[r2SCAN+rVV10] ZnGeO₂ (Pnma) (remark: doubtful: it includes the strain energy of another functional's geometry): energy of formation = -1.17 eV/atom
[PBEsol] VNbO5 (Pm), -0.8% biaxial strain in the (001) plane: calculated band gap = 1.06 eV
[PBE] PbBF₄I (F-43m): density = 5.587 g/cm³, mean distance to the nearest neighbour = 1.958 Å, lattice constant a = 7.939 Å, mean distance from the Pb site to its 16 nearest neighbours = 3.377 Å
[PBEsol] CaPbF₄ (R-3m), (0001) plane strained biaxially by +2%: static permittivity = 17.1
[PBEsol] W₃Mo₃Co₇ (R3m), uniaxial [0001] strain of +3%: mean transverse strain = -0.681 %
[PBE+U] Mn₄Co₃AgO₁₂ (R-3): energy of formation = -1.49 eV/atom
[LDA] SnSSe, sheet: ionization energy = 6.39 eV
[WC] WO3 (P4/nmm) (remark: without LO-TO splitting): top optical phonon = 1042 cm-1
[PBE+D3(BJ)] CdI2-type HfS₂, uniaxial [1-100] strain of +2%: calculated smallest direct gap = 1.715 eV
[PET-MAD-S 1.6 (machine-learned potential)] BaCdBiF (P4/nmm): shear modulus (Hill average) = 17.01 GPa, Young's modulus (Hill average) = 43.99 GPa, elastic constant C11 = 78.08 GPa, elastic constant C12 = 13.92 GPa, elastic constant C13 = 28.75 GPa, elastic constant C33 = 35.85 GPa
[GFN1-xTB (tight binding)] Al3PAs2 (Imm2): volume = 21.5 Å³/atom
[PBEsol] rock-salt ScN, (001) plane strained biaxially by +1.6%: density of states within about 0.2 eV of the Fermi level = 0.029 states/eV per atom, energy relative to the unstrained cell = 7.765 meV/atom, mean in-plane stress, positive in tension = 6.931 GPa
[PBE] GeSi₂ (P3m1), cell parameters taken from SnSi₂: mean distance to the nearest neighbour = 2.524 Å, mean distance from the Ge site to its 4 nearest neighbours = 2.554 Å
[PET-OMat-S (machine-learned potential)] Li₄AgCuAs₂ (R3m): energy of formation = -0.47 eV/atom
[rVV10] CaSe2 (I4/mmm), +2% uniaxial strain along [001]: lowest optical phonon at the zone centre (negative if imaginary) = 24.62 cm⁻¹
[PBEsol+SOC] ordered Sn₀.₅Ge₀.₅ (I-4m2), P = 2 GPa: volume = 22.1 Å³/atom
[PET-OMAD-S (machine-learned potential)] Ta5NbC6 (C2/m), +1.6% uniaxial strain along [100]: volume = 11.0 Å³/atom
[PBE+D3] Sr2CuTeO6 (I4/m): largest spin moment on one atom = 0.745 μB; vs expt.: ordered moment = 0.69 μB (tetragonal double perovskite, powder, for Cu, 1.5 K, neutron diffraction)
[GFN1-xTB (tight binding)] ZrTi3O8 (Cmmm): lowest optical phonon at the zone centre (negative if imaginary) = -180.9 cm⁻¹
[LDA] InTe, sheet: mean in-plane Young's modulus of the sheet = 46.39 N/m
[PBE0@PBE] ordered Si₀.₅Ge₀.₅O₂ (P1), P = 4 GPa: calculated band gap = 6.78 eV
[GLLB-SC] Pb₆SeS₅ (C2/m), (010) plane strained biaxially by -1.5% (remark: doubtful): mean electron mass = 0.19 m_e
[PBEsol] Na₂HCl (R-3m), +1% (10-10) biaxial strain, out-of-plane dimension fixed: calculated band gap = 3.84 eV
[WC] InGaAl2Se6 (R3), -1% uniaxial strain along [11-20]: volume = 22.2 Å³/atom